DFT results

crystal & symmetry & case & theory & remark & volume [Å³/atom] & experimental value \\
\hline
BaInGa3 & I-4m2 & - & HSE06 hybrid DFT & - & 24 & - \\
NiCu2 & P-62m & - & r²SCAN+rVV10 & - & 11 & - \\
triclinic Se5S3 & P1 & at a pressure of 8 GPa & r²SCAN+D3(BJ) & - & 21 & - \\
HfMoSi2C4 & P3m1 & -1% biaxial strain in the (0001) plane & SOGGA11 & - & 12 & - \\
tetragonal NbPd4 & I4/m & - & MS1 & - & 15 & - \\
monoclinic Rb4HCl2Br & P2/m & uniaxial [100] strain of -0.5% & HSE06 hybrid DFT & - & 37 & - \\
tetragonal Cu2ZnSnS4 & I-4 & +2.4% (001) biaxial strain & HISS & - & 20 & unstrained Cu2ZnSnS4 (I-4): volume 20.02 Å³/atom (293 K, diffraction) \\
trigonal Pd9Al2Cd & P-3m1 & - & r2SCAN meta-GGA & - & 15 & - \\
LiTiPdGa & F-43m & - & PET-OMAD-S (machine-learned potential) & - & 14 & - \\
tetragonal SrZrPd2 & P4/mmm & -1.5% (001) biaxial strain & DFT (PBEsol) & doubtful: the k-mesh, or the interpolation on it, may be too coarse & 21 & - \\
hexagonal SrZnSb & P63/mmc & - & PET-OMAD-S (machine-learned potential) & - & 27 & - \\
trigonal AlBP2 & P3m1 & at a pressure of 10 GPa & SevenNet-l3i5 (machine-learned potential) & - & 14 & - \\
orthorhombic Mg2Al2O5 & Ima2 & - & SevenNet-l3i5 (machine-learned potential) & - & 10 & - \\
rhombohedral Sc4In3N7 & R3m & uniaxial [0001] strain of -4.5% & PET-OMat-S+D3(BJ) (machine-learned potential) & - & 12 & - \\
hexagonal BaCdOPo & P63mc & - & vdW-DF2 & - & 33 & - \\
B2 RuAl & Pm-3m & -1.5% biaxial strain in the (110) plane & vdW-DF3-opt2 & - & 13 & unstrained RuAl (Pm-3m): volume 13.39 Å³/atom (diffraction) \\
rhombohedral Li2NaInCl6 & R3 & -1.6% (10-10) biaxial strain & DFT (PBEsol) & - & 21 & - \\
hexagonal V2W3N5 & P-6m2 & - & SCAN & - & 10 & - \\
rhombohedral Ga5Al3P8 & R3m & - & PET-OMAD-S (machine-learned potential) & - & 20 & - \\
rhombohedral CsAg2YCl6 & R-3 & - & r2SCAN meta-GGA & - & 34 & - \\
tetragonal TiPtAl5 & P4/mmm & - & r2SCAN meta-GGA & - & 16 & - \\
trigonal BaMoAsO6 & P312 & - & r2SCAN meta-GGA & - & 15 & - \\
rhombohedral In3Sn2PbSb3 & R3 & - & HSE06 hybrid DFT & - & 30 & - \\
RuPd2NiGe2 & P-4m2 & - & r2SCAN meta-GGA & - & 14 & - \\